Computed values

When Ti2IrNiSi4 [Pm] is calculated with PET-OMat-S (machine-learned potential), the polycrystalline shear modulus in the Voigt-Reuss-Hill approximation is 50.24 GPa and the modulus of elasticity (Hill average) is 136.1 GPa.

We ran PET-MAD-S 1.6 (machine-learned potential) on Sn2NF4I [Pmmm] and found that its polycrystalline shear modulus in the Voigt-Reuss-Hill approximation is 24.96 GPa and its modulus of elasticity (Hill average) is 66.11 GPa.

When RuAl$_2$ [#139] is calculated with vdW-DF-C09, the polycrystalline shear modulus in the Voigt-Reuss-Hill approximation is 125.6 GPa, the modulus of elasticity (Hill average) is 303.8 GPa, the single-crystal elastic constant C11 is 293.7 GPa, the single-crystal elastic constant C12 is 114.7 GPa, the single-crystal elastic constant C13 is 115.9 GPa and the single-crystal elastic constant C33 is 288.4 GPa.

We ran MACE-MPA-0 (machine-learned potential) on Co$_2$PtNi [#160] and found that its polycrystalline shear modulus in the Voigt-Reuss-Hill approximation is 97.83 GPa, its modulus of elasticity (Hill average) is 253.9 GPa, its single-crystal elastic constant C11 is 377.4 GPa, its single-crystal elastic constant C12 is 153.6 GPa, its single-crystal elastic constant C13 is 119.5 GPa and its single-crystal elastic constant C33 is 346.3 GPa.

When In$_2$GaSb$_2$As [#8] is calculated with GGA-PBE (remark: doubtful), the polycrystalline shear modulus in the Voigt-Reuss-Hill approximation is 23.59 GPa, the modulus of elasticity (Hill average) is 59.78 GPa, the ν$_H$ is 0.267, the empirical Vickers hardness estimate is 3.562 GPa, the polycrystalline longitudinal sound velocity is 3.722 km/s and the polycrystalline transverse sound velocity is 2.098 km/s.

When 3C-silicon carbide is calculated with SevenNet-0 (machine-learned potential), the polycrystalline shear modulus in the Voigt-Reuss-Hill approximation is 119.2 GPa, the modulus of elasticity (Hill average) is 299.6 GPa, the single-crystal elastic constant C11 is 303.0 GPa, the single-crystal elastic constant C12 is 156.9 GPa, the single-crystal elastic constant C44 is 165.4 GPa and the ν$_H$ is 0.257. When SiC (F-43m) is measured, the shear modulus is 192 GPa (zinc blende (3C, beta), quoted earlier experiment), the Young's modulus is 420 GPa (β), the C11 is 390 GPa (cubic), the C12 is 132 GPa (give or take 10), the C44 is 256 GPa (β, single crystal, 298 K) and the Poisson's ratio is 0.21 (CVD, 99.9995% pure).

When Ga$_2$AlP$_2$As [#156] is calculated with MACE-MPA-0 (machine-learned potential), the polycrystalline shear modulus in the Voigt-Reuss-Hill approximation is 40.21 GPa, the modulus of elasticity (Hill average) is 103.7 GPa, the single-crystal elastic constant C11 is 143.4 GPa, the single-crystal elastic constant C12 is 57.44 GPa, the single-crystal elastic constant C13 is 45.66 GPa and the single-crystal elastic constant C33 is 154.5 GPa.

We ran PET-OMat-S (machine-learned potential) on TaNbP2 [P4/mmm] and found that its polycrystalline shear modulus in the Voigt-Reuss-Hill approximation is 73.08 GPa, its modulus of elasticity (Hill average) is 192.6 GPa, its single-crystal elastic constant C11 is 268.9 GPa, its single-crystal elastic constant C12 is 184.9 GPa, its single-crystal elastic constant C13 is 74.15 GPa and its single-crystal elastic constant C33 is 382.8 GPa.

We ran GGA-PBE on Ruddlesden–Popper Ba$_3$Sn$_2$O$_7$ and found that its polycrystalline shear modulus in the Voigt-Reuss-Hill approximation is 61.66 GPa, its modulus of elasticity (Hill average) is 155.5 GPa, its single-crystal elastic constant C11 is 198.5 GPa, its single-crystal elastic constant C12 is 57.38 GPa and its single-crystal elastic constant C13 is 67.54 GPa.

We ran SevenNet-l3i5 (machine-learned potential) on Cs$_2$TaPAs [#71] (remark: doubtful: it relaxed to a cell whose proportions differ from the given one's by over 8%) and found that its polycrystalline shear modulus in the Voigt-Reuss-Hill approximation is 9.03 GPa, its modulus of elasticity (Hill average) is 22.59 GPa, its ν$_H$ is 0.251, its polycrystalline longitudinal sound velocity is 2.470 km/s, its polycrystalline transverse sound velocity is 1.425 km/s and its Θ$_D$ (elastic) is 136.3 K.

We ran GGA-PBEsol on B1 cadmium(II) oxide and found that its polycrystalline shear modulus in the Voigt-Reuss-Hill approximation is 48.49 GPa, its modulus of elasticity (Hill average) is 131.0 GPa, its ν$_H$ is 0.351, its polycrystalline longitudinal sound velocity is 5.085 km/s, its polycrystalline transverse sound velocity is 2.435 km/s and its Θ$_D$ (elastic) is 346.4 K. When it is measured, the Debye temperature is 415 K (cubic).

We ran PET-OMat-S (machine-learned potential) on Fe2Ga3Al3 [P2/m] and found that its polycrystalline shear modulus in the Voigt-Reuss-Hill approximation is 71.57 GPa, its modulus of elasticity (Hill average) is 176.5 GPa, its ν$_H$ is 0.233, its polycrystalline longitudinal sound velocity is 6.259 km/s, its polycrystalline transverse sound velocity is 3.692 km/s and its Θ$_D$ (elastic) is 484.5 K.

When body-centered cubic vanadium is calculated with MACE-MPA-0 (machine-learned potential), the polycrystalline shear modulus in the Voigt-Reuss-Hill approximation is 20.28 GPa, the modulus of elasticity (Hill average) is 58.70 GPa, the single-crystal elastic constant C11 is 270.5 GPa, the single-crystal elastic constant C12 is 142.4 GPa and the single-crystal elastic constant C44 is 6.93 GPa. As measured, it has a shear modulus of 46.9 GPa (293 K), a Young's modulus of 127.6 GPa (A2), a C11 of 228 GPa (single crystal, 300 K), a C12 of 119 GPa (bcc) and a C44 of 43 GPa (bcc).

When HgZnSe2 [P3m1] is calculated with Stillinger-Weber (force field), the polycrystalline shear modulus in the Voigt-Reuss-Hill approximation is 22.50 GPa, the modulus of elasticity (Hill average) is 59.87 GPa, the single-crystal elastic constant C11 is 100.4 GPa, the single-crystal elastic constant C12 is 47.17 GPa, the single-crystal elastic constant C13 is 38.56 GPa and the single-crystal elastic constant C33 is 84.45 GPa.

We ran GGA-PBEsol on TaAs (tantalum arsenide) [#109] and found that its polycrystalline shear modulus in the Voigt-Reuss-Hill approximation is 98.55 GPa, its modulus of elasticity (Hill average) is 252.3 GPa, its single-crystal elastic constant C11 is 309.2 GPa, its single-crystal elastic constant C12 is 169.5 GPa, its single-crystal elastic constant C13 is 131.2 GPa and its single-crystal elastic constant C33 is 257.9 GPa.

We ran GFN1-xTB (tight binding) on Sn$_3$Si$_5$ [#25] and found that its polycrystalline shear modulus in the Voigt-Reuss-Hill approximation is 27.03 GPa, its modulus of elasticity (Hill average) is 72.37 GPa, its ν$_H$ is 0.339, its empirical Vickers hardness estimate is 4.082 GPa, its polycrystalline longitudinal sound velocity is 5.232 km/s and its polycrystalline transverse sound velocity is 2.585 km/s.